{"formula": "Cd2IP", "case": "two-dimensional structure", "xc": "GGA-PBE", "calculated Eg [eV]": 0.60}
{"formula": "AuNi5Zn6", "sg": "Pmmm", "case": "-0.5% uniaxial strain along [100]", "xc": "r²SCAN", "DOS within ~0.4 eV of EF [states/eV per atom]": 0.318}
{"formula": "Na6O8SnW", "sg": "P2", "xc": "GGA-PBEsol", "calculated Eg [eV]": 2.65}
{"formula": "Nb2O10TaV", "sg": "Pm", "case": "+2% uniaxial strain along [010]", "xc": "HSEsol", "calculated Eg [eV]": 2.80}
{"formula": "ordered ZnSe0.5Te0.5", "sg": "P3m1", "case": "-1% biaxial strain in the (11-20) plane", "xc": "Stillinger-Weber (force field)", "lowest ω_opt(Γ) (< 0 if imaginary) [cm^-1]": 75.94}
{"formula": "ordered Mo0.5W0.5Co2", "sg": "P-6m2", "xc": "WC", "remark": "doubtful: the average over energy may be far from the value at the Fermi level itself, and can even change the other way", "DOS within ~0.4 eV of EF [states/eV per atom]": 1.476}
{"formula": "Al2LuO6Y", "sg": "P4/mmm", "case": "at 20 GPa", "xc": "GGA-PBE", "calculated Eg [eV]": 3.05}
{"formula": "zinc-blende ClCu", "sg": "F-43m", "case": "+1.5% biaxial strain in the (110) plane", "xc": "PBE+D3(BJ)", "remark": "without LO-TO splitting", "ω_max(Γ) [cm^-1]": 169, "experiment": "unstrained ClCu (F-43m): highest zone-centre phonon = 173 cm⁻¹ (single crystal, 80 K, Raman)"}